Computed values

LiMgHf in P4/nmm was studied in r²SCAN, where its net moment equals 0.0 μB/atom.
La2Cu2O5 in Pnma was studied in r²SCAN+U, where its energy of formation equals -2.4 eV/atom.
paracostibite (CoSbS) was studied in G0W0 from r²SCAN (with r²SCAN's spin-orbit coupling added), where its calculated least direct gap by G0W0 with spin-orbit coupling equals 0.93 eV and its calculated excess of the least direct gap over the band gap by G0W0 with spin-orbit coupling equals 0.05 eV.
Experimentally, Mo2N (phase not stated) has a formation enthalpy of -19.5 kcal/mol, or -0.2819 eV/atom (298 K). Mo2N in Pnnm (no spin) was studied in r²SCAN, where its energy of formation equals -0.3 eV/atom.
TlBi(CO3)2 in P21 was studied in HSE06, where its calculated least direct gap equals 4.99 eV.
RbDyP2O7 in P21/c was studied in r²SCAN, where its volume equals 16 Å³/atom.
Within r²SCAN, BaLuAgTe3 in Cmcm is found to have a calculated band gap of 1.1 eV.
Ag3Au3Nb2Te8 in R3m was studied in r²SCAN+rVV10, where its net moment equals 0.0 μB/atom.
Within anisotropic Eliashberg theory in r²SCAN, Y2NbRu2 in Fdd2 is found to have a superconducting temperature by anisotropic Eliashberg theory in r2SCAN of 6.1 K.
HfOS in P213 was studied in HSE06, where its calculated least direct gap equals 4.78 eV and its calculated band gap with spin-orbit coupling equals 3.89 eV.
Within r²SCAN+rVV10, NbVO5 in P4 is found to have a shear modulus of 53 GPa and a Young's modulus of 117 GPa.
Within r²SCAN, Na4ZnO3 in Cc is found to have a density of 2.91 g/cm³, an energy above competing phases of 28 meV/atom and a cohesive energy of 3.25 eV/atom.
Within r²SCAN+rVV10, CaMgPdSn in F-43m is found to have a volume of 20 Å³/atom.
Within a learned potential, on a structure that the potential relaxed and DFT didn't, NaSi2 in P-3m1 is found to have a volume by a learned potential, on a structure that it relaxed and DFT didn't of 21.56 Å³ per atom, a formation energy by a learned potential, on a structure that it relaxed and DFT didn't of 0.095 eV per atom and an energy above rivals by a learned potential, on a structure that it relaxed and DFT didn't of 108 meV per atom.
Within r²SCAN+rVV10, LiInTe2 in P-4m2 is found to have an energy of formation of -0.7 eV/atom.
MgNiO2 in P4/mmm (temperature: 300, grain: 20) was studied in Boltzmann equation in PET-OMat, on a structure that the potential relaxed and DFT didn't (remark: without scattering by spins), where its mean lattice thermal conductivity at 300 K by the Boltzmann equation in a learned potential equals 32.98 W/(m K), its lattice thermal conductivity in its best direction at 300 K by the Boltzmann equation in a learned potential equals 34.03 W/(m K), its lattice thermal conductivity in its worst direction at 300 K by the Boltzmann equation in a learned potential equals 30.88 W/(m K), its ratio of the best direction's lattice thermal conductivity to the worst's at 300 K by the Boltzmann equation in a learned potential equals 1.10, its mean lattice thermal conductivity with one isotope of each element at 300 K by the Boltzmann equation in a learned potential equals 34.24 W/(m K) and its lattice thermal conductivity along a at 300 K by the Boltzmann equation in a learned potential equals 34.03 W/(m K).
Within a learned potential, harmonic, on a structure that the potential relaxed and DFT didn't, YAuGa4Al2 in P4mm (element: Y) is found to have a lowest optical phonon at Γ (negative if imaginary) by a learned potential of 30 cm⁻¹, a highest phonon at Γ without the LO shift by a learned potential of 306 cm⁻¹, a lowest phonon among the waves that double the cell (negative if imaginary) by a learned potential of -22 cm⁻¹, a most imaginary phonon (negative, or 0 if there is none) by a learned potential of -22 cm⁻¹ and a top of the phonon spectrum by a learned potential of 341 cm⁻¹.
Within r²SCAN, MnFeRh2 in P4/mmm is found to have an energy of formation of -0.4 eV/atom.
Within HSE06, LuBiO3 in R-3 is found to have an energy of formation of -2.3 eV/atom.
Within r²SCAN, VIrSi in F-43m is found to have a volume of 16 Å³/atom.
ScAlBr6(0001) surface in R3 was studied in r²SCAN+rVV10, where its surface energy equals 0.1 J/m2.
As measured, CaIn2O4 (orthorhombic, Pnma) has a band gap of 3.88 eV (powder, diffuse reflectance). CaIn2O4 in Fd-3m was studied in HSE06, where its calculated least direct gap equals 3.56 eV.
AlNb2O6 in P42/mnm was studied in r²SCAN, where its volume equals 11 Å³/atom.
Within r²SCAN, with independent particles, HfTa2C3 in Immm is found to have a film's extinction coefficient k at 193 nm of 2.13, a film's refractive index n at 193 nm of 2.09 and a thickness for an optical density of 3 at 193 nm of 49 nm.